First-principles data

Calculations on the (100) face of lanthanum nickel germanide (LaNi$_{2}$Ge$_{2}$) (I4/mmm, tetragonal) (6.2 Å film) with MACE-MPA-0 (machine-learned potential) yield a surface energy of 1.20 J m-2.
Calculations on Sc$_{2}$TiSiO$_{7}$ (Cm, monoclinic) with rev-vdW-DF2+U yield a conduction-band effective mass of 2.54 m₀.
With DFT (PBEsol), we obtain for Co3Al2Fe (P-3m1) a mean density of states in a window of roughly ±0.4 eV centred on E$_{F}$ of 0.466 states/eV per atom, a spin polarization around the Fermi energy of 10.07 % and a maximum spin magnetic moment on a single atom of 2.756 μB.
With DFT (PBEsol), we obtain for a $\mathrm{Ta_{Nb}}$ center in NbNi$_{3}$ intermetallic (Pmmn, orthorhombic) (1 in 8) a mean density of states in a window of roughly ±0.4 eV centred on E$_{F}$ of 0.654 states/eV per atom.
With DFT (PBEsol), we obtain for a (100)-oriented orthorhombic zinc germanium nitride surface (5.4 Å film) a surface energy of 1.58 J m-2.
With DFT (PBEsol), we obtain for the (100) surface of Ni2Al5 (C2/m) (13.3 Å film) a vacuum work function of 4.05 eV.
Calculations on the (110) face of Ru$_{2}$PtNi$_{2}$Al$_{5}$ intermetallic (P4/mmm, tetragonal) (4.3 Å film) with DFT (PBEsol) yield a vacuum work function of 4.85 eV.
With PBE+D3(BJ), we obtain for a neutral Se vacancy (site 2 of 3) in Mo2SSe3 (P-6m2) (36-atom cell) a calculated widest gap in the density of states around E$_{F}$ of 0.364 eV and a calculated occupied-unoccupied gap of 0.364 eV.
With DFT (PBEsol), we obtain for Te substituting for Sb in Ga2Al2As3Sb (Pmm2) (1 in 4) a lattice parameter along the a axis of 4.133 Å, a lattice parameter b of 8.159 Å, a lattice parameter c of 5.803 Å, an average nearest-neighbor distance at the 4-coordinate dopant site of 2.710 Å and a volumetric strain based on volume per atom of 0.839 %.
With DFT (PBE), we obtain for SnRuSrBaO6 (I-4) a net spin moment of 0.20 Bohr magnetons per atom.
Calculations on a (11$\bar{2}$0)-oriented CdSiNSb surface (P3m1, trigonal) (9.8 Å film) with hybrid DFT (HSE06) yield an electron affinity (EA) of 3.70 eV.
With DFT (PBE), we obtain for a (100)-oriented Na$_{3}$AsSe$_{4}$ surface (P$\bar{4}$2$_{1}$c, tetragonal) (14.8 Å film) an electron affinity (EA) of 4.74 eV.
With LAK, we obtain for hafnium titanium zirconium nitride (Hf$_{2}$TiZr$_{3}$N$_{4}$) (Cm, monoclinic) (remark: doubtful: it includes the strain energy of another functional's geometry) a ΔH$_{f}$ of -1.41 eV atom⁻¹.
Calculations on a $\mathrm{Si_{i}}$ (q = 0) center in NiSi$_{3}$P$_{4}$ (I$\bar{4}$2m, tetragonal) (32-atom cell) with DFT (LDA) yield a maximum host-atom displacement of 1.735 Å.
With r2SCAN+SOC, we obtain for a $\mathrm{P_{Se}}$ center in NbMoS$_{2}$Se$_{2}$ (P$\bar{6}$m2, hexagonal) (1 in 8) (remark: doubtful: it includes the strain energy of another functional's geometry) a substitutional energy of 1.48 eV.
Calculations on SnPb2Mg3Se6 (C2/m) with DFT (PBEsol) yield a hole conductivity effective mass (directional harmonic mean) of 0.229 m₀.
With revTPSS, we obtain for a neutral N-on-B antisite in BC2N (Pmm2) (32-atom cell) a net μ$_{spin}$ per cell of 1.993 μB and a maximum spin magnetic moment on a single atom of 0.704 μB.
With DFT (PBEsol), we obtain for a (010)-oriented Si$_{3}$GeSn$_{2}$ surface (Cm, monoclinic) (8.2 Å film, hydrogen-capped) an electron affinity (EA) of 3.68 eV.
With DFT (PBEsol), we obtain for Sc3TiN4 (Pm-3m) a mean density of states in a window of roughly ±0.4 eV centred on E$_{F}$ of 0.166 states/eV per atom.
With DFT (PBE), we obtain for BaSrTi2O6 (Fm-3m) a highest Γ-point phonon frequency of the simulation cell of 756.5 1/cm.
Calculations on the (100) face of lithium thiogallate (LiGaS$_{2}$) (Pna2$_{1}$, orthorhombic) (16.4 Å film) with DFT (PBEsol) yield a ⟨d$_{NN}$⟩ of 2.287 Å, a film thickness t from the outermost nuclear positions of 14.73 Å and a minimum distance between any two atoms of 2.196 Å.
With LAK, we obtain for the (100) surface of α-cristobalite SiO2 (P41212) (10.2 Å film) an IP of 7.46 eV. Experimentally, SiO2 (amorphous) has an ionisation energy of 9.4 eV.
With HSE06@PBE, we obtain for a (11$\bar{2}$0)-oriented ordered In$_{0.75}$Al$_{0.25}$P surface (P3m1, trigonal) (4.1 Å film) a calculated minimum direct energy gap of 2.779 eV. Experimentally, In0.75Al0.25P (alloy, P63mc) has a band gap of 2.05 eV (nanostructure, 300 K, cathodoluminescence).
With optB88-vdW, we obtain for a $\mathrm{Sb_{Sn}}$ center (next to 4 Ge) in Sn$_{3}$CGe$_{2}$ (P3m1, trigonal) (1 in 12) (remark: doubtful: it includes the strain energy of another functional's geometry) a substitutional energy of 0.27 eV.